DFT results

formula, symmetry, system, functional, volume [Å³/atom], expt.
PbCdSe2, P3m1, at 2 GPa, HSE06, 32, -
Ca2IrGaO6, C2/m, under biaxial strain of +0.75% in the (010) plane, PBEsol, 11, -
Ba2LaRuO6, R-3, uniaxial strain ε = +0.8% along [1-100], SevenNet-l3i5 (machine-learned potential), 16, unstrained Ba2LaRuO6 (P-1): volume = 15.59 Å³/atom (diffraction)
PdAs2F12, P-1, -, r2SCAN+rVV10, 12, -